Task: estimate the DFT-r2SCAN result for Ba$_2$Cu$_2$BiSbF$_2$ [#99].
Answer: cell volume per atom 23.3 Å3/atom

Q: What does DFT-PBEsol give for YTiTaO$_6$ [#163]?
A: The cell volume per atom is 12.3 Å3/atom.

Q: What does DFT-PBEsol give for layered LiCrO$_2$ [#166] (remark: not the ground state)?
A: The cell volume per atom is 8.7 Å3/atom.
When LiCrO2 (R-3m) is measured, the volume is 8.76 Å³/atom (diffraction).

Task: estimate the DFT-PBEsol result for W$_2$CoAg$_4$Cu [#123].
Answer: cell volume per atom 15.0 Å3/atom

Q: What does PET-OMat-S (machine-learned potential) give for Fe$_7$Ni [#47] ((100)-plane biaxial strain: -1%)?
A: The cell volume per atom is 11.4 Å3/atom.

Task: estimate the DFT-PBEsol result for BaCrO$_4$ [#88] (-1% [100] uniaxial strain).
Answer: cell volume per atom 15.3 Å3/atom
Experiment gives unstrained BaCrO4 (Pnma) a volume of 15.38 Å³/atom (diffraction).

Q: What does PET-MAD-S 1.6 (machine-learned potential) give for SrCF [#12] ((001)-plane biaxial strain: -1.5%)?
A: The cell volume per atom is 17.4 Å3/atom.

Q: What does PET-MAD-S 1.6 (machine-learned potential) give for La$_6$As$_2$SbBi$_3$ [#12] ((010)-plane biaxial strain: +1%)?
A: The cell volume per atom is 34.3 Å3/atom.

Q: What does CHGNet 0.3.0 (machine-learned potential) give for Hg7O3Cl2 [Pbcm] (-2% biaxial strain in the (001) plane)?
A: The cell volume per atom is 25.3 Å3/atom.
In experiments on unstrained Hg7O3Cl2 (Pbcm), the volume is 22.09 Å³/atom (diffraction).

Task: estimate the PET-OMat-S (machine-learned potential) result for FeCu$_2$Ga [#123].
Answer: cell volume per atom 12.3 Å3/atom

Task: estimate the DFT-PBEsol result for In$_3$Ga$_4$P$_4$As$_3$ [#160] ((0001)-plane biaxial strain: -3%).
Answer: cell volume per atom 22.4 Å3/atom

Q: What does AM05 give for Sr2FeTaO6 [Fm-3m]?
A: The cell volume per atom is 12.6 Å3/atom.
In the lab, Sr2FeTaO6 (P21/c) shows a volume of 12.57 Å³/atom (diffraction).

Q: What does rev-vdW-DF2 give for PdO$_2$F$_5$ [#1] (at 1 GPa)?
A: The cell volume per atom is 12.2 Å3/atom.

Q: What does DFT-HSE06 give for CsSrCO$_3$F [#187] ((11$\bar{2}$0)-plane biaxial strain: -3%)?
A: The cell volume per atom is 17.2 Å3/atom.

Q: What does PET-MAD-S 1.6 (machine-learned potential) give for ordered Mg$_{0.5}$Hg$_{0.5}$Se [#187]?
A: The cell volume per atom is 27.1 Å3/atom.

Q: What does DFT-PBEsol give for Al$_7$P$_6$Sb [#8] (+1.5% [010] uniaxial strain)?
A: The cell volume per atom is 21.7 Å3/atom.

Task: estimate the PET-OMat-S (machine-learned potential) result for La$_2$Ta$_2$C$_3$ [#12].
Answer: cell volume per atom 17.6 Å3/atom

Q: What does BEEF-vdW give for V$_2$Ir [#227]?
A: The cell volume per atom is 13.5 Å3/atom.

Q: What does DFT-PBEsol give for CaLaIrNi [Amm2]?
A: The cell volume per atom is 22.1 Å3/atom.

Q: What does r2SCAN+rVV10 give for CO2 [P42/mnm] (remark: doubtful)?
A: The cell volume per atom is 13.5 Å3/atom.
In experiments on CO2 (Pa-3), the volume is 14.82 Å³/atom (150 K, diffraction).

Task: estimate the OFR2 result for rutile WO2 [P42/mnm] (+1% biaxial strain in the (100) plane).
Answer: cell volume per atom 11.1 Å3/atom
Experiment gives unstrained WO2 (P21/c) a volume of 11.09 Å³/atom (diffraction).

Q: What does rev-vdW-DF2 give for SeTe [#12] ((001)-plane biaxial strain: +2%)?
A: The cell volume per atom is 30.5 Å3/atom.

Task: estimate the HISS result for CoPt$_3$Ni$_2$Si$_3$ [#44] (+1.5% [001] uniaxial strain).
Answer: cell volume per atom 13.1 Å3/atom

Task: estimate the DFT-PBEsol result for TiAuAl [#194] ((10$\bar{1}$0)-plane biaxial strain: +0.75%).
Answer: cell volume per atom 16.1 Å3/atom

Task: estimate the DFT-PBEsol result for K$_2$PdO$_2$ [#71].
Answer: cell volume per atom 15.9 Å3/atom

Q: What does SCAN+rVV10 give for Ge$_2$MgSSe$_2$ [#164]?
A: The cell volume per atom is 20.8 Å3/atom.

Q: What does DFT-r2SCAN give for FeRuZn$_6$ [#63]?
A: The cell volume per atom is 13.3 Å3/atom.

Q: What does LAK give for Sr$_3$AsClBr$_2$ [#123] ((001)-plane biaxial strain: +1%)?
A: The cell volume per atom is 35.2 Å3/atom.

Q: What does DFT-HSE06 give for ordered Ge$_{0.6}$Sn$_{0.4}$Se$_{0.4}$Te$_{0.6}$ [#12]?
A: The cell volume per atom is 27.0 Å3/atom.

Q: What does DFT-PBEsol give for ordered In$_{0.5}$Al$_{0.5}$P$_{0.25}$As$_{0.75}$ [#65] (at 4 GPa)?
A: The cell volume per atom is 19.1 Å3/atom.

Task: estimate the DFT-r2SCAN result for Pb3Cd2S5 [I4/mmm] (+1.5% biaxial strain in the (100) plane).
Answer: cell volume per atom 24.7 Å3/atom

Q: What does DFT-PBEsol give for Sr$_4$TiCoO$_8$ [#65] (at 12 GPa)?
A: The cell volume per atom is 11.9 Å3/atom.